Task: estimate the DFT-r2SCAN result for Fe1 Li2 Ni1 O4 (I-4m2, tetragonal).
Answer: calculated band gap 0.00 eV

Task: estimate the DFT-HSE06 result for F6 Hg1 Mg2 (Pmn21, orthorhombic).
Answer: calculated band gap 3.87 eV

Q: What does DFT-r2SCAN give for As1 Cu1 Ti1 Zr1 (P4/nmm, tetragonal)?
A: The calculated band gap is 0.00 eV.

Q: What does DFT-PBE give for As1 Co1 Sb1 (Fdd2, orthorhombic)?
A: The calculated band gap is 0.00 eV.

Task: estimate the DFT-r2SCAN result for ordered Cs0.5Rb0.5AlF4 (P4/mmm, tetragonal).
Answer: calculated band gap 6.90 eV

Q: What does DFT-r2SCAN give for Ir13 Nb5 Pd2 (P4/mmm, tetragonal)?
A: The calculated band gap is 0.00 eV.

Task: estimate the r2SCAN+rVV10 result for Br6 Lu1 Rb3 (R-3c, rhombohedral).
Answer: calculated band gap 5.11 eV

Q: What does DFT-HSE06 give for In1 Na1 O6 Si2 (C2/c, monoclinic)?
A: The calculated band gap is 5.58 eV.

Q: What does DFT-r2SCAN give for Al3 Na1 P2 S2 (P-4m2, tetragonal)?
A: The calculated band gap is 2.45 eV.

Q: What does DFT-HSE06 give for lead hafnate (PbHfO3) (Pnma, orthorhombic)?
A: The calculated band gap is 2.95 eV.
Measurements on PbHfO3 (perovskite, Pbam) find a band gap of 3.4 eV (optical measurement).

Q: What does DFT-HSE06 give for Cl11 Hg5 Rb1 (C2/m, monoclinic)?
A: The calculated band gap is 3.93 eV.

Q: What does DFT-HSE06 give for Ag3 Bi2 Rb3 (R-3m, rhombohedral)?
A: The calculated band gap is 1.53 eV.

Task: estimate the DD-r2SCANH with spin-orbit coupling result for cadmium metaborate (CdB2O4) (P21/c, monoclinic).
Answer: calculated band gap 6.91 eV

Q: What does DFT-r2SCAN give for indium oxide (In2O3) (Pnma, orthorhombic)?
A: The calculated band gap is 0.90 eV.
Experiment gives In2O3 (cubic, Ia-3) a band gap of 2.8 eV.

Q: What does DFT-HSE06 give for Au1 I1 K2 (Fm-3m, cubic)?
A: The calculated band gap is 2.95 eV.

Task: estimate the HSE06 with spin-orbit coupling result for Mg2SnSiP4 (I-4).
Answer: calculated band gap 2.32 eV

Q: What does GW (G0W0@r2SCAN) give for BaHf(BO3)2 (R-3c) (start: r²SCAN)?
A: The calculated band gap is 7.64 eV.

Q: What does r2SCANh give for Ac2 N2 O2 Ti1 (Imm2, orthorhombic)?
A: The calculated band gap is 2.39 eV.

Q: What does DFT-r2SCAN give for Ca1 F5 Y1 (P4/mmm, tetragonal)?
A: The calculated band gap is 6.57 eV.

Q: What does DFT-HSE06 give for LiGaSnSe4 (I-4)?
A: The calculated band gap is 2.63 eV.

Task: estimate the DFT-HSE06 result for Bi2 F2 O4 Th1 (I41/amd, tetragonal).
Answer: calculated band gap 3.25 eV

Task: estimate the DFT-HSE06 result for Ge1 Lu2 O1 (P4/nmm, tetragonal).
Answer: calculated band gap 0.00 eV

Q: What does DFT-r2SCAN give for Ba2 Ca3 Na1 (P63/mmc, hexagonal)?
A: The calculated band gap is 0.00 eV.

Task: estimate the DFT-HSE06 result for Bi1 Cs1 Mg1 (P4/nmm, tetragonal).
Answer: calculated band gap 1.13 eV